DFT results

| Compound | Space group | Method | Result | experiment |
|---|---|---|---|---|
| Cs$_2$O | Pnnm | r2SCAN+rVV10 | volumetric mass density 5.00 g/cc; E$_{coh}$ per atom 2.61 eV per atom | Cs2O (R-3m): density 4.65 g/cm³, cohesive energy 179 kcal/mol (298 K) |
| HgTiO$_2$ | Pmmn | r2SCAN+rVV10 | volumetric mass density 7.31 g/cc; E$_{coh}$ per atom 5.28 eV per atom | - |
| Ta$_2$WB$_6$ | P6/mmm | r2SCAN, from the optical spectrum | plasma frequency ω$_p$ of the free electrons 7.27 eV | - |
| β-ZrNI | - | r2SCAN+rVV10 | formation enthalpy -1.7 eV per atom | - |
| BeP$_2$O$_6$ | P2$_1$/c | r2SCAN+rVV10 | volumetric mass density 2.00 g/cc; E$_{coh}$ per atom 5.62 eV per atom | - |
| CuSbSe$_2$ | P3m1 | r2SCAN meta-GGA | electron effective mass m* 0.23 m0 | - |
| ScAuSi | P-6m2 | r2SCAN meta-GGA | volume 18 Å3/atom | volume 17.42 Å³/atom (diffraction) |
| Al2TeO6 | P312 | r2SCAN+rVV10 | volumetric mass density 5.38 g/cc; E$_{coh}$ per atom 5.34 eV per atom | - |